Computed values

Formula, Space group, Case, Theory, Remark, Result, observed
trigonal Pd₂NiSi₂, "P3m1, #156", -, GGA-PBEsol, -, N(E) within ~0.2 eV of EF 0.679 states/eV per atom, -
Ir3Co, I4/mmm, "+2% uniaxial strain along [001], other dimensions held", LDA, -, N(E) within ~0.2 eV of EF 1.242 states/eV per atom; avg. Fermi velocity vF 4.245 10⁵ m/s; spin polarization near the Fermi level -0.97 %; highest spin moment of any atom 0.426 Bohr magnetons, -
trigonal TiMo₂S₆, "P3̄1m, #162", cell parameters taken from TiSn₂S₆, LDA, -, N(E) within ~0.2 eV of EF 1.035 states/eV per atom; highest spin moment of any atom 0.000 Bohr magnetons, -
θ-TaN, -, -1.2% biaxial strain parallel to (101̄0), LDA, -, "N(E) within ~0.2 eV of EF 0.040 states/eV per atom; ΔE vs. the undeformed cell 8.213 meV atom⁻¹; average in-plane normal stress (+ tensile, − compressive) -10.64 GPa", -
tetragonal Cu₅Zn₄Tl, "P4/mmm, #123", -, r2SCAN+SOC, -, N(E) within ~0.2 eV of EF 0.240 states/eV per atom, -
tetragonal ZrTiZnGa, "I4̄m2, #119", -3.6% biaxial strain parallel to (001), v2-sregTM, -, N(E) within ~0.2 eV of EF 0.770 states/eV per atom; avg. Fermi velocity vF 3.769 10⁵ m/s, -
rhombohedral Mg₄PdCu₂, "R3̄m, #166", -, r²SCAN, -, N(E) within ~0.2 eV of EF 0.346 states/eV per atom, -
orthorhombic YNi₂C₂, "Fddd, #70", -, r²SCAN, -, N(E) within ~0.2 eV of EF 0.456 states/eV per atom, -
hexagonal Fe₃Sn, "P6₃/mmc, #194", +0.5% biaxial strain parallel to (101̄0), GGA-PBEsol, -, "N(E) within ~0.2 eV of EF 0.654 states/eV per atom; spin polarization near the Fermi level -7.58 %; highest spin moment of any atom 2.253 Bohr magnetons; ΔE vs. the undeformed cell 0.537 meV atom⁻¹; average in-plane normal stress (+ tensile, − compressive) 1.324 GPa", "unstrained Fe3Sn (P63/mmc): ordered moment = 2.27 μB (single crystal, for Fe, 2 K, SQUID saturation magnetisation per Fe)"
PbO2, C2/m, -, PBEsol+D3, -, N(E) within ~0.2 eV of EF 0.136 states/eV per atom, -
tetragonal VCr₇, "I4/mmm, #139", 2 GPa, HISS, -, N(E) within ~0.2 eV of EF 0.406 states/eV per atom, -
tetragonal SrAuBi, "P4/nmm, #129", -, HSE06, -, N(E) within ~0.2 eV of EF 0.168 states/eV per atom, -
orthorhombic In₄N₂AsSb, "Pmm2, #25", -, GGA-PBEsol, -, N(E) within ~0.2 eV of EF 0.242 states/eV per atom, -
tetragonal CrCoPt₂, "P4/mmm, #123", +1.5% biaxial strain parallel to (001), HSE06, "doubtful: the cells may be in different spin or electronic states, so their differences needn't come from the stated change", "N(E) within ~0.2 eV of EF 0.611 states/eV per atom; spin polarization near the Fermi level 5.40 %; highest spin moment of any atom 3.494 Bohr magnetons; ΔE vs. the undeformed cell 67.06 meV atom⁻¹; average in-plane normal stress (+ tensile, − compressive) 3.397 GPa", -
tetragonal Co₂WGe₂, "I4/mmm, #139", -, MVS, -, N(E) within ~0.2 eV of EF 0.843 states/eV per atom, -
tetragonal LaRhPdSbAs, "P4/nmm, #129", "-4.5% equibiaxial strain in (001), other strain components zero", r2SCAN+rVV10, doubtful, N(E) within ~0.2 eV of EF 0.346 states/eV per atom, -